Crystal  Symmetry  Method  Result  lab value
trigonal Y3Ga5TiO14  P321  DFT (r2SCAN)  nearest neighbours (Ga–O) 1.80 Å; nearest neighbours (Ti–O) 1.97 Å; nearest neighbours (Y–O) 2.26 Å  -
triclinic C10H14Cl2CoN2O2  P-1  r2SCAN+rVV10 shifted to the HSE06 gap  onset of direct absorption at 1 per μm 5.43 eV; calculated onset above band gap 1.08 eV; onset of direct absorption at 10 per μm 5.51 eV; direct absorption at 589 nm 0.00 per μm; efficiency of an ideal solar cell 0.5 μm thick by direct absorption 0.0 %  -
Na2C2  Immm  DFT (r2SCAN)  volume 17.6 Å³ per atom  volume 18.05 Å³/atom (diffraction)
Ag4SF2  P21/m  DFT (r2SCAN)  permittivity at 633 nm (ε1) 7.2; permittivity at 633 nm (ε2) 3.2  -
triclinic Na2AuInCl6  P1  r2SCAN+rVV10  mean Bader charge (Na) 0.89 e; mean Bader charge (Au) 0.36 e; mean Bader charge (In) 1.73 e; mean Bader charge (Cl) -0.64 e  -
Ti2NbPd8  C2/m  DFT (r2SCAN)  nearest neighbours (Ti–Pd) 2.60 Å; nearest neighbours (Nb–Pd) 2.73 Å  -
cubic Lu3CdN  Pm-3m  DFT (r2SCAN)  electrons per atom (filled shells, N 2p) 4.1; band centre from the Fermi level (filled shells, N 2p) -4.22 eV  -
KHgCoCl5  C2/c  r2SCAN+U+rVV10  electron mass (at 13° from c) 0.59 m_e; electron mass (along b) 0.98 m_e; electron mass (at 13° from the normal to the bc plane) 1.4 m_e  -
tetragonal CuAuSn  I4/mmm  DFT (r2SCAN)  permittivity at 633 nm (ε1) -23; permittivity at 633 nm (ε2) 18  -
Sc3Mg3Zn2  R3m  DFT (r2SCAN)  reflectance (450 nm) 54 %; reflectance (550 nm) 54 %; reflectance (633 nm) 55 %; reflectance (650 nm) 55 %  -
Sc2InO  Cmcm  DFT (r2SCAN)  unscreened plasma energy of free electrons 2.77 eV; least unscreened plasma energy over polarisations 1.74 eV; lowest plasmon 13.17 eV; sunlight absorbed by an opaque piece 49 %; daylight through a 10 nm film 29 %; width of hyperbolic range 0.00 eV  -
HfNi4Pt  F-43m  DFT (r2SCAN)  shear modulus 108 GPa; Young's modulus 280 GPa; Poisson ratio 0.29; density 13.4 g/cm³; hydrostatic bulk modulus 225 GPa; universal anisotropy index 0.02  -